At the DFT-r2SCAN level, hexagonal Y₇Rh₃ in P6₃mc, no. 186 shows a V/N of 26.0 A^3/atom.
At the r²SCAN+U level, monoclinic cobalt(II) pyrovanadate in C2/m, no. 12 shows a heat of formation of -1.82 eV atom⁻¹.
At the PBEsol+DMFT at 600 K with a fixed double counting level, Mn2Co2N in P4/mmm (double counting: fixed, kelvin: 600) shows a minimum of the magnetic-ion character at the VBM and at the CBM (DMFT, 0 if gapless or if the gap is set by a wide band) of 0.0 %.
According to DFT-HSE06, monoclinic PdBrCl in P2₁/m, no. 11 has a theoretical band gap of 2.01 eV.
At the r²SCAN+rVV10 level, orthorhombic Rb₂VRh₃As₄ in Cmme, no. 67 shows a V/N of 22.6 A^3/atom.
According to DFT-HSE06, monoclinic Pt₂SeBr₂ in C2/c, no. 15 has a theoretical minimum direct band gap of 1.86 eV.
At the DFT-r2SCAN level, Tl2HgSe4 in Cmc21 shows a ρ_calc of 7.21 g/cm3, an energy relative to the most stable decomposition products of 36 meV atom⁻¹ and a cohesive energy (E_coh) of 2.36 eV atom⁻¹.
According to r²SCAN+U, monoclinic NiMoCl₆ in C2, no. 5 has a heat of formation of -1.05 eV atom⁻¹.
According to DFT-r2SCAN, tetragonal KVFeAs₂ in I4̄m2, no. 119 has a ρ_calc of 4.44 g/cm3, a cohesive energy (E_coh) of 3.70 eV atom⁻¹ and a N(EF) of 0.32 per eV per atom.
According to DFT-r2SCAN, hexagonal YbAuIn in P6̄2m, no. 189 has a V/N of 23.0 A^3/atom. Measurements on it find a volume of 23.06 Å³/atom (293 K, diffraction).
At the r²SCAN+rVV10 level, triclinic CuZn(OH)₄ in P1, no. 1 shows a heat of formation of -1.09 eV atom⁻¹.
At the r²SCAN+U level, orthorhombic gallium iron oxide shows a heat of formation of -1.93 eV atom⁻¹.